In2PAs in #115 by PET-OMAD-S (machine-learned potential) → volume 27 Å³ per atom
1T-LiTiS2 by LDA+U → volume 15 Å³ per atom; vs expt.: volume = 16.03 Å³/atom (diffraction)
L11 NiCu by DFT (LDA) → volume 10 Å³ per atom
SnH2 in #139 by DFT-PBEsol → volume 12 Å³ per atom
delafossite CuAlO2 in #166, at p = 6 GPa by PET-OMAD-S (machine-learned potential) → volume 10 Å³ per atom; vs expt.: CuAlO2 (R-3m) at ambient pressure: volume = 10.04 Å³/atom (diffraction)
rock-salt BaSe in Fm-3m by DFT-PBE → volume 37 Å³ per atom; vs expt.: volume = 35.94 Å³/atom (diffraction)
NbRuRhCu in #99 by PET-OMat-S (machine-learned potential) → volume 15 Å³ per atom
hexagonal Li3P in P63/mmc, +1% biaxial strain in the (11-20) plane by DFT-PBEsol → volume 15 Å³ per atom; vs expt.: unstrained Li3P (P63/mmc): volume = 14.63 Å³/atom (167 K, diffraction)
LiScS2 in #166, at p = 8 GPa by DFT-PBEsol → volume 16 Å³ per atom
wurtzite BP, uniaxially strained by +1% along [0001] by PET-OMat-S (machine-learned potential) → volume 12 Å³ per atom; vs expt.: unstrained BP (F-43m): volume = 11.68 Å³/atom (diffraction)
rock salt CdO, at p = 8 GPa by PET-OMAD-S (machine-learned potential) → volume 12 Å³ per atom; vs expt.: CdO (Fm-3m) at ambient pressure: volume = 12.94 Å³/atom (diffraction)
3C-SiC, uniaxially strained by -2.4% along [110] by Tersoff (force field) → volume 10 Å³ per atom; vs expt.: unstrained SiC (F-43m): volume = 10.35 Å³/atom (diffraction)